First-principles data

According to DFT (r2SCAN), hexagonal MgZr₄InC₂ in P6̄m2, no. 187 has a cell volume per atom of 18.8 A^3/atom. According to hybrid DFT (HSE06), monoclinic Hf₂Pt₂ZnHg in C2/m, no. 12 has a cell volume per atom of 18.0 A^3/atom. At the DFT (r2SCAN) level, tetragonal Mg₂SeTe in I4̄2d, no. 122 (ε_biax = +2.4% in the (001) plane) shows a cell volume per atom of 30.2 A^3/atom. According to DFT-PBEsol, rhombohedral ZnCd₄S₂Te₃ in R3m, no. 160 has a cell volume per atom of 29.0 A^3/atom. According to r2SCAN+D3(BJ), tetragonal BeO (beryllium oxide) in P4₂/mnm, no. 136 (+1.5% strain applied along the [100] axis) has a cell volume per atom of 7.1 A^3/atom. In the lab, unstrained BeO (P42/mnm) shows a volume of 6.97 Å³/atom (diffraction). According to DFT (LDA), Zr3Hg in Pm-3n has a cell volume per atom of 20.4 A^3/atom. In experiments on it, the volume is 21.48 Å³/atom (diffraction). According to r2SCAN+rVV10, NiAu in P4/nmm (at 8 GPa) has a cell volume per atom of 13.3 A^3/atom. According to MS-B86bl, CoAl4 in I4/mmm has a cell volume per atom of 14.5 A^3/atom. At the hybrid DFT (HSE06) level, zincblende magnesium sulfide shows a cell volume per atom of 22.6 A^3/atom. Experimentally, MgS (Fm-3m) has a volume of 17.61 Å³/atom (diffraction). According to DFT (r2SCAN), tetragonal Ag₄TeSe₅ in I4/m, no. 87 has a cell volume per atom of 21.8 A^3/atom. At the DFT (r2SCAN) level, trigonal Ta₄NbTiC₃ in P3m1, no. 156 shows a cell volume per atom of 13.7 A^3/atom. According to hybrid DFT (HSE06), rhombohedral Ca₂Pd₃Si in R3̄m, no. 166 (ε_biax = +2% in the (112̄0) plane) has a cell volume per atom of 18.8 A^3/atom. At the DFT (r2SCAN) level, monoclinic InBiO₄ in P2/c, no. 13 (ε_biax = +3% in the (001) plane) shows a cell volume per atom of 13.5 A^3/atom. At the DFT (r2SCAN) level, BaPbSO6 in P312 shows a cell volume per atom of 14.7 A^3/atom. According to LAK, tetragonal CdPbN₂ in I4̄2d, no. 122 has a cell volume per atom of 17.9 A^3/atom. At the hybrid DFT (HSE06) level, tetragonal Ag₂O (silver oxide) in P4₂/mnm, no. 136 shows a cell volume per atom of 16.1 A^3/atom. In the lab, Ag2O (Pn-3m) shows a volume of 17.50 Å³/atom (diffraction).